{"formula": "orthorhombic Ca2SnO4", "sg": "No. 55", "case": "-1.5% biaxial strain in the (001) plane", "xc": "HSE06+BSE", "refractive index at λ = 589 nm from the Bethe–Salpeter equation": 2.034}
{"formula": "trigonal RaSr2Se3", "sg": "No. 164", "case": "+2% biaxial strain in the (11-20) plane, other dimensions held", "xc": "HSE06+BSE", "refractive index at λ = 589 nm from the Bethe–Salpeter equation": 2.559}
{"formula": "Mg2BN2Br", "sg": "C2/c", "xc": "HSE06+BSE", "refractive index at λ = 589 nm from the Bethe–Salpeter equation": 2.083}
{"formula": "LaPbSbO6", "sg": "P312", "case": "at 10 GPa", "xc": "G0W0+BSE", "refractive index at λ = 589 nm from the Bethe–Salpeter equation": 1.981}
{"formula": "tetragonal HfO2", "sg": "No. 137", "case": "+3% biaxial strain in the (110) plane, other dimensions held", "xc": "HSE06+BSE", "refractive index at λ = 589 nm from the Bethe–Salpeter equation": 2.245, "observed": "unstrained HfO2 (phase not stated): refractive index = 1.95 (infrared)"}
{"formula": "Zn2SiO4", "sg": "I-42m", "case": "+1% uniaxial strain along [001]", "xc": "HSE06+BSE", "refractive index at λ = 589 nm from the Bethe–Salpeter equation": 1.822, "observed": "unstrained Zn2SiO4 (willemite, R-3): refractive index = 1.7 (single crystal, at 589 nm, single value for birefringent crystal)"}
{"formula": "tetragonal ZnGaAlS4", "sg": "No. 82", "xc": "HSE06+BSE", "refractive index at λ = 589 nm from the Bethe–Salpeter equation": 2.497}
{"formula": "zincblende MgSe", "case": "+2.4% biaxial strain in the (111) plane", "xc": "HSE06+BSE", "refractive index at λ = 589 nm from the Bethe–Salpeter equation": 2.474, "observed": "unstrained MgSe (phase not stated): refractive index = 2.42 (at 589 nm)"}
{"formula": "zinc-blende AlAs", "case": "+0.75% biaxial strain in the (001) plane", "xc": "HSE06+BSE", "refractive index at λ = 589 nm from the Bethe–Salpeter equation": 3.431, "observed": "unstrained AlAs (F-43m): refractive index = 3.18 (near the band-gap wavelength)"}
{"formula": "cubic RaZrO3", "sg": "No. 221", "xc": "HSE06+BSE", "refractive index at λ = 589 nm from the Bethe–Salpeter equation": 2.206}
{"formula": "normal spinel MgAl2O4", "case": "+2% uniaxial strain along [110]", "xc": "HSE06+BSE", "refractive index at λ = 589 nm from the Bethe–Salpeter equation": 1.781, "observed": "unstrained MgAl2O4 (spinel, Fd-3m): refractive index = 1.718 (at 589 nm, red gem spinel)"}
{"formula": "ScInAl2N4", "sg": "P2/m", "case": "at 2 GPa", "xc": "HSE06+BSE", "refractive index at λ = 589 nm from the Bethe–Salpeter equation": 2.672}
{"formula": "tetragonal MgO", "sg": "No. 136", "xc": "HSE06+BSE", "refractive index at λ = 589 nm from the Bethe–Salpeter equation": 1.812, "observed": "MgO (Fm-3m): refractive index = 1.73 (at 589 nm)"}
{"formula": "chalcopyrite LiAlTe2", "xc": "HSE06+BSE", "refractive index at λ = 589 nm from the Bethe–Salpeter equation": 2.783}
{"formula": "monoclinic BaHCl2", "sg": "No. 10", "xc": "HSE06+BSE", "refractive index at λ = 589 nm from the Bethe–Salpeter equation": 1.894}
{"formula": "monoclinic CuAgB2S2Se2", "sg": "No. 5", "case": "+1.6% biaxial strain in the (010) plane, other dimensions held", "xc": "HSE06+BSE", "refractive index at λ = 589 nm from the Bethe–Salpeter equation": 3.077}
{"formula": "tetragonal NaAlS2", "sg": "No. 115", "xc": "HSE06+BSE", "refractive index at λ = 589 nm from the Bethe–Salpeter equation": 2.206}
{"formula": "BN", "sg": "F-43m", "xc": "HSE06+BSE", "refractive index at λ = 589 nm from the Bethe–Salpeter equation": 2.161, "observed": "refractive index = 2.117 (zincblende, nominally at 540-590 nm)"}
{"formula": "orthorhombic CaO", "sg": "No. 63", "xc": "HSE06+BSE", "refractive index at λ = 589 nm from the Bethe–Salpeter equation": 1.999, "observed": "CaO (Fm-3m): refractive index = 1.83 (at 589.3 nm, 293 K)"}
{"formula": "triclinic Sr4HfGe3O12", "sg": "No. 2", "case": "on the lattice of Ca4HfGe3O12", "xc": "G0W0+BSE", "refractive index at λ = 589 nm from the Bethe–Salpeter equation": 1.940}
{"formula": "tetragonal AlBN2", "sg": "No. 115", "case": "+2% biaxial strain in the (001) plane, other dimensions held", "xc": "HSE06+BSE", "refractive index at λ = 589 nm from the Bethe–Salpeter equation": 2.148}
{"formula": "rhombohedral MgSiO3", "sg": "No. 155", "case": "at 8 GPa", "xc": "G0W0+BSE", "refractive index at λ = 589 nm from the Bethe–Salpeter equation": 1.732, "observed": "MgSiO3 (enstatite) at ambient pressure: refractive index = 1.65 (approximate average index)"}
{"formula": "cubic double perovskite Ba2LuBiO6", "xc": "HSE06+BSE", "refractive index at λ = 589 nm from the Bethe–Salpeter equation": 2.228}
{"formula": "tetragonal MgBe2ZnS4", "sg": "No. 111", "case": "+2% biaxial strain in the (001) plane", "xc": "G0W0+BSE", "refractive index at λ = 589 nm from the Bethe–Salpeter equation": 2.330}
{"formula": "cubic spinel Zn2GeO4", "xc": "HSE06+BSE", "refractive index at λ = 589 nm from the Bethe–Salpeter equation": 2.051, "observed": "Zn2GeO4 (R-3): refractive index = 1.769 (at 589 nm, middle principal value)"}
{"formula": "tetragonal SrIn2S4", "sg": "No. 97", "xc": "HSE06+BSE", "refractive index at λ = 589 nm from the Bethe–Salpeter equation": 2.601}
{"formula": "orthorhombic Sr2CaMgO4", "sg": "No. 65", "xc": "HSE06+BSE", "refractive index at λ = 589 nm from the Bethe–Salpeter equation": 2.057}
{"formula": "orthorhombic GaAl2N3", "sg": "No. 44", "case": "at 20 GPa", "xc": "HSE06+BSE", "refractive index at λ = 589 nm from the Bethe–Salpeter equation": 2.235, "observed": "GaAl2N3 (alloy, P63mc): refractive index = 2.174 (film, in the basal plane, prism coupling at 632.8 nm)"}
{"formula": "monoclinic H2CdO2", "sg": "No. 8", "case": "+3% biaxial strain in the (001) plane", "xc": "G0W0+BSE", "refractive index at λ = 589 nm from the Bethe–Salpeter equation": 1.901, "observed": "unstrained H2CdO2 (P-3m1): refractive index = 1.802 (at 589 nm, in the basal plane)"}
{"formula": "rhombohedral ZnAl2GeO6", "sg": "No. 146", "xc": "G0W0+BSE", "refractive index at λ = 589 nm from the Bethe–Salpeter equation": 1.870}
{"formula": "trigonal AlB2N3", "sg": "No. 156", "case": "at 1.5 GPa", "xc": "HSE06+BSE", "refractive index at λ = 589 nm from the Bethe–Salpeter equation": 2.204}
{"formula": "monoclinic LaLuY2O6", "sg": "No. 6", "xc": "HSE06+BSE", "refractive index at λ = 589 nm from the Bethe–Salpeter equation": 2.150}